Calculated properties

## RbAlO2 [Fd-3m]
PBEsol results
atomic volume: 16.3 Å3/atom
expt.: volume = 15.47 Å³/atom (diffraction)

## RbCo2As2 [I4/mmm]
PET-OMat-S (machine-learned potential) results
atomic volume: 20.9 Å3/atom

## B2PAs [P-4m2]
PBEsol results
atomic volume: 12.6 Å3/atom

## PtCuAl4 [Cmmm], at 3 GPa
EAM (force field) results
atomic volume: 16.7 Å3/atom

## Fe2RuPd2Ni3 [Pmm2], biaxial ε_∥ = +1.5%, (010) plane
PET-OMat-S (machine-learned potential) results
atomic volume: 12.9 Å3/atom

## Ni3ZnN [Pm-3m]
MACE-MPA-0 (machine-learned potential) results
atomic volume: 10.7 Å3/atom

## Mo2Re2S5Se3 [Cm]
PBE+D3(BJ) results
atomic volume: 17.9 Å3/atom

## Cd2AsH [P4/mmm]
PBE results
atomic volume: 19.1 Å3/atom

## Ti2GeSi3 [C2]
PBEsol results
atomic volume: 14.3 Å3/atom

## CoFe [Imma]
PBEsol results
atomic volume: 10.9 Å3/atom
expt.: CoFe (Pm-3m): volume = 11.66 Å³/atom (diffraction)

## Ba2MgTe3 [P-6]
PET-OMat-S (machine-learned potential) results
atomic volume: 52.4 Å3/atom

## MgCdZn3S5 [R3m]
LDA results
atomic volume: 20.3 Å3/atom

## Sb2S2Te [I4/mmm]
SevenNet-0 (machine-learned potential) results
atomic volume: 25.3 Å3/atom

## Au2PbP2 [Cmcm], -1.5% biaxial strain in the (010) plane
PET-OMat-S (machine-learned potential) results
atomic volume: 21.2 Å3/atom
expt.: unstrained Au2PbP2 (Cmcm): volume = 20.64 Å³/atom (diffraction)

## C40 VSi2
PBEsol results
atomic volume: 12.5 Å3/atom
expt.: volume = 12.82 Å³/atom (diffraction)

## Ca4SeTe3 [P-4m2]
PBEsol results
atomic volume: 35.5 Å3/atom

## half-Heusler MnPtSn [F-43m], -1% biaxial strain in the (111) plane
SevenNet-0 (machine-learned potential) results
atomic volume: 20.0 Å3/atom
expt.: unstrained MnPtSn (F-43m): volume = 20.48 Å³/atom (diffraction)

## Li4SrN2 [I41/amd], biaxial ε_∥ = -1.5%, (001) plane
PET-MAD-S 1.6+D3(BJ) (machine-learned potential) results
atomic volume: 13.2 Å3/atom

## W2MoReS8 [Imm2], uniaxial [100] strain of -3.6%
GFN1-xTB (tight binding) results
remark: doubtful: it relaxed to a cell whose proportions differ from the given one's by over 8%
atomic volume: 16.9 Å3/atom

## full-Heusler NbFe2Al [Fm-3m]
r2SCAN results
atomic volume: 12.7 Å3/atom

## thortveitite-type In2Ge2O7, uniaxial [010] strain of -1%
PBEsol results
atomic volume: 13.0 Å3/atom
expt.: unstrained In2Ge2O7 (C2/m): volume = 12.54 Å³/atom (diffraction)

## InLiO [P4/mmm]
LDA results
atomic volume: 12.7 Å3/atom

## Ti2W2Cu [Cm], uniaxial [010] strain of +2%
EAM (force field) results
remark: doubtful: it relaxed to a cell whose proportions differ from the given one's by over 8%
atomic volume: 16.0 Å3/atom

## CdZnSeTe [P3m1]
PBE results
atomic volume: 29.5 Å3/atom